As measured, AlCu (C2/m) has a formation enthalpy of -9.8 kcal/mol (298 K). η2-AlCu (C2/m, #12) was studied in DFT (r2SCAN), where its E_form equals -0.2 eV/atom.

As measured, LiPdGa2 (Fm-3m) has a volume of 13.87 Å³/atom (diffraction). Within DFT (r2SCAN), LiPdGa2 (Fm-3m) is found to have an average volume per atom of 14 Å3/atom.

MnCoNi6 (P4/mmm, #123) was studied in revPBE, where its density of states within about 0.2 eV of the Fermi energy equals 1.116 states/eV per atom, its spin polarisation near the Fermi level equals -67.08 % and its maximum atom-resolved spin moment equals 3.310 μB.

A sheet of ordered Sb2S0.5SeTe1.5 was studied in DFT (PBE), where its a equals 4.167 Å, its cell parameter along the b axis equals 7.227 Å, its avg. NN distance rNN equals 2.902 Å and its z_max − z_min of the atomic positions equals 7.084 Å.

Within MACE-MPA-0 (machine-learned potential), SrHfO2 (R3m, #160) (remark: without LO-TO splitting) is found to have a highest-frequency Γ mode without LO–TO splitting of 536 1/cm.

Y3Sc3InN7 (R3m, #160) (+3% uniaxial strain along [0001], other dimensions held) was studied in DFT (PBE) (remark: doubtful), where its directional harmonic mean hole mass ⟨1/mh*⟩⁻¹ equals 0.426 m_0.

TaO2H (P4/mmm, #123) (on the lattice of TaO2F) was studied in DFT (PBE) (remark: doubtful), where its effective mass of electrons equals 0.54 m_0.

Within DFT (PBEsol), Co3NiSi8 (Pmmm) (+3% biaxial strain in the (001) plane) is found to have a strain energy of 21.39 meV/atom and an average in-plane normal stress (+ tensile, − compressive) of 8.476 GPa.